Simulation summary

[PET-OMAD-S (machine-learned potential)] Ta2ZrC3 (Immm): volume = 11.4 Å³/atom
[MACE-MPA-0 (machine-learned potential)] Sr2CuO3 (Immm): volume = 14.9 Å³/atom; vs measured: volume 14.54 Å³/atom (diffraction)
[SevenNet-0 (machine-learned potential)] Ru2CoHf3B3 (Amm2): volume = 12.7 Å³/atom
[MACE-MPA-0 (machine-learned potential)] anatase IrO2: volume = 12.9 Å³/atom; vs measured: IrO2 (P42/mnm): volume 10.68 Å³/atom (diffraction)
[SevenNet-0 (machine-learned potential)] AlLaGe (I4_1md): volume = 23.7 Å³/atom; vs measured: volume 23.23 Å³/atom (diffraction)
[PET-OMat-S (machine-learned potential)] NbTaAgLiTe6 (Cm): volume = 26.3 Å³/atom
[LDA] beta-cristobalite SiO2 (I-42d): volume = 13.7 Å³/atom; vs measured: SiO2 (P3221): volume 12.56 Å³/atom (diffraction)
[PBE] PdCo2 (P-3m1): volume = 12.6 Å³/atom
[PET-OMat-S (machine-learned potential)] MgHgZn2S4 (P3m1): volume = 22.5 Å³/atom
[PBEsol] Hf3GeSi4O16 (P1): volume = 17.4 Å³/atom
[PBE] Y2TaNbO8 (P-1): volume = 13.4 Å³/atom
[PET-OMAD-S (machine-learned potential)] beta-WP2: volume = 14.5 Å³/atom; vs measured: volume 14.64 Å³/atom (diffraction)